Computed values

With PBEsol, we obtain for Si2TaTi (space group #187) (remark: without LO-TO splitting) a highest Γ-point phonon frequency of 416 cm-1.

With PBEsol, we obtain for Al8As7Sb (space group Pm) (-1% biaxial strain in the (001) plane) (remark: without LO-TO splitting) a highest Γ-point phonon frequency of 376 cm-1.

With SevenNet-0 (machine-learned potential), we obtain for BaNbO6SnZr (space group #99) (remark: without LO-TO splitting) a highest Γ-point phonon frequency of 604 cm-1.

Calculations on MoReCo2P2 (space group Pmn21) with PET-OMat-S (machine-learned potential) (remark: without LO-TO splitting) yield a highest Γ-point phonon frequency of 435 cm-1.

With PET-OMat-S (machine-learned potential), we obtain for Si5GeSb8 (space group Pm) (remark: without LO-TO splitting) a highest Γ-point phonon frequency of 328 cm-1.

With Stillinger-Weber (force field), we obtain for ordered Hg0.5Zn0.5Se0.5Te0.5 (space group #160) (remark: without LO-TO splitting) a highest Γ-point phonon frequency of 291 cm-1.

When HgSe (F-43m) is measured, the highest zone-centre phonon is 133 cm⁻¹ (90 K, Raman scattering). Calculations on zinc-blende HgSe (space group F-43m) with PBEsol+D3 (remark: without LO-TO splitting) yield a highest Γ-point phonon frequency of 137 cm-1.

With PET-OMat-S (machine-learned potential), we obtain for ordered PbZr0.5Ti0.5O3 (space group #99) (remark: without LO-TO splitting) a highest Γ-point phonon frequency of 795 cm-1.

With PET-OMAD-S (machine-learned potential), we obtain for Ag3Bi2 (space group P-3m1) (remark: without LO-TO splitting) a highest Γ-point phonon frequency of 142 cm-1.

Calculations on L12 PdCu3 (space group Pm-3m) with PBEsol (remark: without LO-TO splitting) yield a highest Γ-point phonon frequency of 250 cm-1.

Calculations on GeSSe (space group #156) with rev-vdW-DF2 (remark: without LO-TO splitting) yield a highest Γ-point phonon frequency of 333 cm-1.

With PBEsol, we obtain for beta-As2Mg3 (space group #164) (ε_biax = +1% in the (10-10) plane) (remark: without LO-TO splitting) a highest Γ-point phonon frequency of 284 cm-1.

Experimentally, unstrained InP (zinc blende, F-43m) has a highest zone-centre phonon of 302 cm⁻¹ (confocal micro-Raman). Calculations on zinc-blende InP (ε_biax = -1.2% in the (001) plane) with Vashishta (force field) (remark: without LO-TO splitting) yield a highest Γ-point phonon frequency of 329 cm-1.

With EAM (force field), we obtain for PdPt2 (space group P-3m1) (remark: without LO-TO splitting) a highest Γ-point phonon frequency of 177 cm-1.

With PET-MAD-S 1.6 (machine-learned potential), we obtain for ordered Sn0.3Ge0.4Si0.3 (space group #8) (remark: without LO-TO splitting) a highest Γ-point phonon frequency of 419 cm-1.

With r2SCAN, we obtain for GeO8Ti3 (space group #149) (uniaxial strain ε = -1.5% along [0001]) (remark: without LO-TO splitting) a highest Γ-point phonon frequency of 1047 cm-1.